Computed values

Within M06, Al4N3P in Cm, No. 8 is found to have a theoretical min. direct gap of 2.241 eV. Within r2SCAN, Ga5AlSb6 in P31m, No. 157 is found to have a theoretical min. direct gap of 0.446 eV. YSc2InN4 in I4/mmm, No. 139 was studied in GW (G0W0@PBEsol), where its theoretical min. direct gap equals 1.683 eV. Within HSE06@PBE, CaMg2Sb2 in P-3m1 (+3% biaxial strain in the (0001) plane) is found to have a theoretical min. direct gap of 1.365 eV. Within HSE06, InGa3Al2Sb6 in Pmm2 is found to have a theoretical min. direct gap of 0.893 eV. Within HSE06, Rb2MgZnSTe2 in Cm (on the lattice of K2MgZnSTe2) is found to have a theoretical min. direct gap of 3.164 eV. β-cristobalite SiO2 in I-42d, No. 122 (+1.5% [110]/[001] shear strain) was studied in GW (G0W0@PBEsol), where its theoretical min. direct gap equals 8.833 eV. In the lab, unstrained SiO2 (P42/mnm) shows an optical gap of 8.75 eV (single crystal, 290 K, optical absorption threshold). orthorhombic LaLuO3 was studied in HSEsol, where its theoretical min. direct gap equals 6.378 eV. In the lab, it shows an optical gap of 5.6 eV (perovskite). SrLi2GeS2Se2 in C2, No. 5 ((001) plane strained biaxially by +2%) was studied in RS-DDH, where its theoretical min. direct gap equals 3.026 eV. NaAgTe in P6_3/mmc, No. 194 was studied in HSE06, where its theoretical min. direct gap equals 1.065 eV. Within MS0, POFCl2 in P2_1/c, No. 14 is found to have a theoretical min. direct gap of 6.123 eV. Within RS-DDH, Ga3PAs2 in P3m1, No. 156 (uniaxially strained by +1.5% along [0001]) is found to have a theoretical min. direct gap of 1.234 eV. Ag2CO3 in P2_1/m, No. 11 (pressurized to 4 GPa) was studied in HSE06, where its theoretical min. direct gap equals 2.718 eV. Cs2SnSe3 in Cmcm, No. 63 was studied in SCAN, where its theoretical min. direct gap equals 0.939 eV. Within LDA, BeCd3SeTe3 in Cm, No. 8 is found to have a theoretical min. direct gap of 0.591 eV. Within mBJ, SrCdO2 in R-3m, No. 166 is found to have a theoretical min. direct gap of 3.879 eV.